Calculated properties

Compound	Space group	System	Theory	Remark	Result	lab value
IrCuB	Fdd2	neutral copper vacancy, 24-atom cell, from the pure elements	PET-OMat-S (machine-learned potential)	-	formation energy 0.81 eV	-
NbZn2Ga	P4/mmm	-	r2SCAN	-	unit-cell parameter a 3.874 Å; c 3.990 Å	-
TiMo2Pt	P42/mmc	neutral titanium vacancy, 32-atom cell, from the pure elements	r2SCAN+SOC	doubtful: it includes the strain energy of another functional's geometry	formation energy 2.37 eV	-
SrSnS2	Pmn21	-	r2SCAN	doubtful: it includes the strain energy of another functional's geometry	ΔHf -1.41 eV/atom	-
Ti2N2S	Cmc21	-	GW (G₀W₀@PBEsol)	-	computed band gap Eg 2.68 eV	-
Sc6Zn5Sn(010)	Cmmm	21.3 Å film	PBEsol	-	E_vac − EF 3.77 eV	-
MnNiSn	P63/mmc	-	TM	-	density of states within about 0.2 eV of the Fermi energy 0.667 states/eV per atom; spin polarisation of the electronic states near the Fermi level -49.42 %; max. atomic spin moment ms 3.493 Bohr magnetons	-
calcium diantimonide (CaSb2)	Fddd	gallium dopant on an antimony site (next to 4 Ca and 8 Sb), 1 in 16	rev-vdW-DF2	doubtful	density of states within about 0.4 eV of the Fermi energy 0.331 states/eV per atom	-
ScBi2S4Cl	C2/m	(010) surface, 9.8 Å film	r2SCAN+D3(BJ)-ATM	-	E_vac − E_CBM 4.76 eV	-
PdGeTe	P213	neutral tellurium on the germanium site, 24-atom cell	r2SCAN	-	density of states within about 0.4 eV of the Fermi energy 0.318 states/eV per atom	-
HfTiTaPd(110)	P4mm	6.8 Å film	r2SCAN+SOC	-	density of states within about 0.2 eV of the Fermi energy 1.135 states/eV per atom	-
CaSn2S5	Pmmn	sheet, 2 layers	HSE06+D3(BJ)	-	computed minimum direct energy gap 2.320 eV; harmonic mean of the directional hole effective masses 0.669 mₑ	-
MgHfAs2(11-20)	R3m	3.8 Å film	BEEF-vdW	-	ionization energy 5.21 eV	-
K2MgH3F(100)	Immm	9.9 Å film	HISS	-	E_vac − E_CBM 0.76 eV	-
YAlCO(11-20)	R-3m	5.2 Å film	r2SCAN	-	E_surf 2.00 J m⁻²	-
tungsten trioxide (WO3)	Pbcm	vanadium dopant on a tungsten site, 1 in 8	PBEsol	doubtful: the moment doesn't fit the electron count, so bands are partly filled on this k-mesh	net magnetic moment of the simulation cell (spin only) 0.664 Bohr magnetons; max. atomic spin moment ms 0.057 Bohr magnetons	-
Ca4PbGeO8	Cmmm	-	HSE06	-	average bond length from Pb to its 6 closest atoms 2.087 Å	-
ikunolite (Bi4S3)	-	neutral bismuth self-interstitial, 28-atom cell, Bi-rich	r2SCAN+D3(BJ)	-	formation energy 1.78 eV	-
CsTlZn2Sb2	P-3m1	(11-20) surface, 11.3 Å film	HSE06	-	E_vac − E_CBM 2.85 eV	-
Sr2Zn6Ga3	P-62m	-	BEEF-vdW	doubtful: it includes the strain energy of another functional's geometry	ΔHf -0.25 eV/atom	-
FeCo4Ni2(11-20)	R3m	4.9 Å film	PBEsol	-	E_surf 2.81 J m⁻²	-
CaMg8	I4/mmm	-	r2SCAN+D3(BJ)	-	density of states within about 0.4 eV of the Fermi energy 0.445 states/eV per atom	-
MgZrN2	Pnma	(001) surface, 11.1 Å film	r2SCAN+D3(BJ)-ATM	-	E_vac − E_CBM 1.75 eV	-
HfZr2Se3Te3	P3m1	neutral tellurium vacancy (site 2 of 3), 36-atom cell	r2SCAN+D3(BJ)	-	density of states within about 0.4 eV of the Fermi energy 0.305 states/eV per atom	-
tin sesquiselenide (Sn2Se3)	R-3m	2D sheet, 3 layers	mTASK	-	density of states within about 0.2 eV of the Fermi energy 0.295 states/eV per atom	-
wurtz-kesterite Li2ZnSnSe4	-	-	DD-RSH-CAM+SOC	-	computed largest Eg near the Fermi energy 3.059 eV; computed electronic gap between occupied and empty levels 3.059 eV	band gap 2.0 eV (powder, diffuse reflectance)
Zr5FeZn4	P4/mmm	-	HSE06	-	computed band gap Eg 0.00 eV	-
VCo5	Cmmm	-	PBEsol	doubtful	net magnetic moment μ 0.79 μ_B/atom	-
Zr6PtPd	I4/mmm	-	EAM (force field)	-	elastic modulus C44 61.31 GPa; polycrystalline Poisson's ratio ν (Hill average) 0.406; polycrystalline P-wave velocity 4.301 km/s; transverse sound velocity vt of the polycrystalline aggregate 1.710 km/s; Debye characteristic temperature from elastic data 207.4 K	-
Ti9VSi6	P312	neutral oxygen at an interstitial site, 32-atom cell, from the pure elements	r2SCAN	-	formation energy -5.74 eV	-
kullerudite (nickel diselenide)	-	(100) facet, 9.7 Å film	PBEsol	-	E_surf 0.83 J m⁻²	-
YRh2B2C	I4/mmm	(100) surface, 5.6 Å film	HSE06	doubtful: it includes the strain energy of another functional's geometry	E_surf 2.08 J m⁻²	-